DFT results

Q: What does HSE06 give for a Co2P2O7(1 1 0) slab in C2/m, #12 (5.0 Å thick film)?
A: The largest atomic spin magnetic moment is 2.680 μB.

Task: estimate the DSH result for phosphorus replacing nitrogen (site 5 of 8) in YSc3Al4N8 in Cm, #8 (3.12% P-doped) (remark: doubtful: the cells may differ in a second way, such as a distortion that only some of them made, so their differences needn't come from the stated change).
Answer: calculated largest energy gap near the Fermi level 2.404 eV and calculated HOMO-LUMO energy gap ΔE_HL 2.404 eV

Q: What does WC give for a HgGeSe(11-20) slab in P3m1, #156 (5.9 Å thick film)?
A: The electron affinity χ is 3.86 eV.

Task: estimate the PET-OMat-S (machine-learned potential) result for MoCo8 in I4/mmm.
Answer: bulk modulus B_0 177 GPa

Task: estimate the TM result for a BaCuSi(11-20) slab in P-6m2, #187 (10.3 Å thick film).
Answer: N(E) within ~0.2 eV of E_F 0.754 states/eV per atom

Q: What does HSE06 give for mercury replacing indium in Ti2MnIn in P4/mmm, #123 (sublattice concentration 1/8)?
A: The N(E) within ~0.4 eV of E_F is 0.394 states/eV per atom.

Task: estimate the HSE06 result for the (001) surface of MoRh2 in Pnma (8.2 Å film) (remark: doubtful: it includes the strain energy of another functional's geometry).
Answer: surface energy 2.99 J m-2

Task: estimate the SOGGA result for an YbZnSn(10-10) slab in P63mc, #186 (15.9 Å thick film) (remark: doubtful).
Answer: N(E) within ~0.2 eV of E_F 0.425 states/eV per atom

Task: estimate the LAK result for pyrochlore-type Sc2Si2O7.
Answer: median ħω of optical transitions 10.27 eV

Task: estimate the PET-OMat-S (machine-learned potential) result for hafnium replacing scandium (site 1 of 3) in YSc3Cu4 in P4/mmm, #123 (sublattice concentration 1/12).
Answer: substitution energy 0.37 eV

Task: estimate the PBEsol result for a ZrInSb2(0 1 0) slab in Amm2, #38 (4.0 Å thick film).
Answer: vacuum work function 4.37 eV

Q: What does LDA give for cobalt replacing zinc (site 2 of 3) in wadsleyite-type Zn2SiO4 (sublattice concentration 1/8)?
A: The total magnetization of the cell is 3 μB and the largest atomic spin magnetic moment is 2.497 μB.

Q: What does LDA give for an Ag4Cu(1 1 0) slab in P4/mmm, #123 (6.1 Å thick film) (remark: doubtful: it includes the strain energy of another functional's geometry)?
A: The surface energy is 1.35 J m-2.

Q: What does PBEsol give for MgNi6Ga8 in R-3?
A: The N(E) within ~0.4 eV of E_F is 0.334 states/eV per atom, the polycrystalline shear modulus in the Voigt-Reuss-Hill approximation is 67.81 GPa, the polycrystalline Young's modulus (Hill) is 173.8 GPa, the single-crystal elastic constant C11 is 212.4 GPa, the single-crystal elastic constant C12 is 89.09 GPa and the single-crystal elastic constant C13 is 74.26 GPa.

Task: estimate the HSE06 result for Rh4Co in C2/m (remark: doubtful).
Answer: cell volume per atom 13.4 Å3/atom

Task: estimate the r²SCAN result for Pt4Se3SO16 in Imm2, #44.
Answer: cell volume per atom 11.9 Å3/atom

Q: What does N12 give for Zn3CoTe4O12 in P-1, #2?
A: The largest atomic spin magnetic moment is 2.481 μB and the mixing enthalpy with respect to Pnma CoTeO3 and Pnma ZnTeO3 is 1.481 meV atom⁻¹.

In the lab, undoped Ag2GeS3 (Cmc21) shows a band gap of 1.98 eV (optical absorption edge).
Q: What does HSE06 give for gallium replacing germanium in Ag2GeS3 in Cmc21, #36 (sublattice concentration 1/6) (remark: doubtful: a missing or small moment may come from starting with too little spin, or none)?
A: The calculated largest energy gap near the Fermi level is 1.634 eV and the calculated HOMO-LUMO energy gap ΔE_HL is 0.000 eV.

Task: estimate the r²SCAN+D4 result for Ag8Al in I4/mmm, #139.
Answer: N(E) within ~0.2 eV of E_F 0.262 states/eV per atom

Task: estimate the PBEsol+DMFT result for TaFe4Cd in F-43m, #216.
Answer: calculated bandgap 0.00 eV

As measured, undoped Sn3O4 (phase not stated) has a band gap of 2.9 eV (approximate value).
Q: What does rev-vdW-DF2 give for a neutral Sn vacancy (6-fold site) in Sn3O4 in Pbam (42-atom cell)?
A: The calculated largest energy gap near the Fermi level is 0.844 eV and the calculated HOMO-LUMO energy gap ΔE_HL is 0.000 eV.

Task: estimate the AM05 result for tin replacing molybdenum in scheelite-type BaMoO4 in I41/a, #88 (sublattice concentration 1/8).
Answer: total magnetization of the cell 2.001 μB and largest atomic spin magnetic moment 0.334 μB

Q: What does PET-MAD-S 1.6 (machine-learned potential) give for ordered Na0.5Li0.5TaTe2 in C2/m, #12?
A: The cell volume per atom is 24.1 Å3/atom.

Q: What does HSE06 give for a neutral Ni vacancy (site 1 of 4) in Zr3Ni8Al in Cm (36-atom cell)?
A: The N(E) within ~0.4 eV of E_F is 0.497 states/eV per atom.

Q: What does AM05 give for La2RhSe in R-3m, #166?
A: The N(E) within ~0.2 eV of E_F is 0.624 states/eV per atom and the average Fermi velocity is 4.081 10⁵ m/s.

Q: What does PET-OMat-S (machine-learned potential) give for a Sr2Ti2As2OF2(1 0 0) slab in I4/mmm, #139 (4.0 Å thick film)?
A: The surface energy is 0.73 J m-2.

Task: estimate the HSE06 result for the (110) surface of Hf5TaFe4 in P4/mmm (8.8 Å film) (remark: doubtful: it includes the strain energy of another functional's geometry).
Answer: surface energy 2.64 J m-2

Q: What does BEEF-vdW give for HfFeIr2CoNiGa2 in I212121, #24 (remark: doubtful: it includes the strain energy of another functional's geometry)?
A: The mixing enthalpy with respect to P-4m2 HfFeIr2Co2Ga2 and P-4m2 HfFeIr2Ni2Ga2 is -1.760 meV atom⁻¹.

Q: What does r²SCAN+rVV10 give for silicon replacing carbon in Mn4C in Pm-3m, #221 (sublattice concentration 1/7)?
A: The N(E) within ~0.4 eV of E_F is 0.736 states/eV per atom, the spin polarisation near the Fermi level is -39.68 %, the total magnetization of the cell is 99.58 μB and the largest atomic spin magnetic moment is 4.178 μB.

Q: What does PET-OMat-S (machine-learned potential) give for Y3PdIn2Al3 in P-62m, #189?
A: The lowest zone-centre optic mode frequency (negative when imaginary) is 88.86 cm⁻¹.

Task: estimate the r²SCAN-L result for a neutral Cu-on-Al antisite (9-fold site) in PtCu2Al2 in P3m1 (30-atom cell, from the pure elements) (remark: doubtful: it includes the strain energy of another functional's geometry).
Answer: E_form 0.95 eV

Q: What does PBEsol give for a SrPd2In(10-10) slab in P63/mmc, #194 (4.0 Å thick film) (remark: doubtful)?
A: The N(E) within ~0.2 eV of E_F is 0.552 states/eV per atom.